First-principles data

[DFT (PBEsol)] Yb2CN2Cl2 [C2/m]: transverse speed of sound in a polycrystal = 2.093 km/s, elastic Debye temperature = 272.1 K
[DFT-LDA] AuCu3-type PuAl3: transverse speed of sound in a polycrystal = 3.111 km/s, elastic Debye temperature = 388.8 K
[DFT-LDA] VPd3 [#194]: transverse speed of sound in a polycrystal = 2.616 km/s, elastic Debye temperature = 366.1 K; vs experimental value: VPd3 (I4/mmm): transverse speed of sound = 2.664 km/s (polycrystal, ultrasonic)
[MACE-MPA-0 (machine-learned potential)] Ir2ZnAl [#221]: transverse speed of sound in a polycrystal = 2.759 km/s, elastic Debye temperature = 383.0 K
[rev-vdW-DF2] Sc2S2Te [Immm]: transverse speed of sound in a polycrystal = 2.953 km/s, elastic Debye temperature = 335.1 K
[SevenNet-l3i5 (machine-learned potential)] CrV2MoN4 [#164], P-3m1 order with 9% unlike pairs: transverse speed of sound in a polycrystal = 4.215 km/s, elastic Debye temperature = 673.6 K
[DFT (PBEsol)] LaTlS2 [#74]: transverse speed of sound in a polycrystal = 1.890 km/s, elastic Debye temperature = 209.7 K
[DFT (PBEsol)] Mn4Sb2AsP [#164]: transverse speed of sound in a polycrystal = 2.056 km/s, elastic Debye temperature = 276.8 K
[DFT (PBEsol)] Fe5Co2Sn [I4/mmm]: transverse speed of sound in a polycrystal = 2.615 km/s, elastic Debye temperature = 382.1 K
[DFT (PBEsol)] NiPtF6 [#148]: transverse speed of sound in a polycrystal = 2.203 km/s, elastic Debye temperature = 317.9 K
[DFT (PBEsol)] HfZrAg [#123]: transverse speed of sound in a polycrystal = 2.173 km/s, elastic Debye temperature = 266.0 K
[r2SCAN meta-GGA] Au3NbS2Se2 [#35]: transverse speed of sound in a polycrystal = 1.631 km/s, elastic Debye temperature = 181.0 K
[DFT (PBEsol)] Ba2PtCu [#11]: transverse speed of sound in a polycrystal = 1.425 km/s, elastic Debye temperature = 153.8 K
[PET-OMat-S (machine-learned potential)] Ag2CdSnSe2Te2 [Aem2]: transverse speed of sound in a polycrystal = 1.397 km/s, elastic Debye temperature = 147.5 K
[r2SCAN+D3(BJ)] C6N4 [#215]: transverse speed of sound in a polycrystal = 10.40 km/s, elastic Debye temperature = 1823 K
[r2SCAN meta-GGA] NbMoCo6 [#123]: transverse speed of sound in a polycrystal = 3.218 km/s, elastic Debye temperature = 470.1 K
[r2SCAN meta-GGA] ordered In0.25Sc0.75N [#44]: transverse speed of sound in a polycrystal = 3.837 km/s, elastic Debye temperature = 533.3 K
[r2SCAN meta-GGA] Pd2AgCu3 [#70]: transverse speed of sound in a polycrystal = 1.839 km/s, elastic Debye temperature = 259.1 K
[PET-OMat-S (machine-learned potential)] TlMgSbBr6 [#163]: transverse speed of sound in a polycrystal = 1.137 km/s, elastic Debye temperature = 114.2 K
[PET-OMat-S (machine-learned potential)] K2CdGeSe3S [P2]: transverse speed of sound in a polycrystal = 1.609 km/s, elastic Debye temperature = 175.1 K
[MACE-MPA-0 (machine-learned potential)] ordered V3Te0.5Se0.5 [#147]: transverse speed of sound in a polycrystal = 2.621 km/s, elastic Debye temperature = 364.1 K
[DFT (PBEsol)] M-YNbO4: transverse speed of sound in a polycrystal = 3.463 km/s, elastic Debye temperature = 502.5 K
[DFT (PBEsol)] CoPd3 [P63/mmc]: transverse speed of sound in a polycrystal = 2.211 km/s, elastic Debye temperature = 309.9 K
[r2SCAN meta-GGA] Pb3Sn2CdS6 [C2/m]: transverse speed of sound in a polycrystal = 1.755 km/s, elastic Debye temperature = 199.1 K
[DFT-LDA] Al: transverse speed of sound in a polycrystal = 3.340 km/s, elastic Debye temperature = 446.0 K; vs experimental value: transverse speed of sound = 3040 m/s, or 3.04 km/s (298 K, rolled), Debye temperature = 420 K (approximate value)
[r2SCAN meta-GGA] InBPSb [#156]: transverse speed of sound in a polycrystal = 3.080 km/s, elastic Debye temperature = 363.4 K
[PET-OMat-S (machine-learned potential)] RuPN [#14]: transverse speed of sound in a polycrystal = 4.626 km/s, elastic Debye temperature = 670.8 K
[DFT (PBEsol)] KZnSbBr2Cl4 [#5]: transverse speed of sound in a polycrystal = 1.290 km/s, elastic Debye temperature = 138.5 K
[PET-OMAD-S (machine-learned potential)] Ti3TaNb2GeSi2 [#46]: transverse speed of sound in a polycrystal = 3.213 km/s, elastic Debye temperature = 426.3 K
[DFT (PBEsol)] PbMgSeTe [#31]: transverse speed of sound in a polycrystal = 1.752 km/s, elastic Debye temperature = 188.2 K
[PET-OMat-S (machine-learned potential)] Au2CuAlTe4 [Aem2]: transverse speed of sound in a polycrystal = 1.233 km/s, elastic Debye temperature = 134.9 K
[MACE-MPA-0 (machine-learned potential)] HfPdAu6 [C2/m], C2/m order with 83% unlike pairs: transverse speed of sound in a polycrystal = 1.350 km/s, elastic Debye temperature = 174.2 K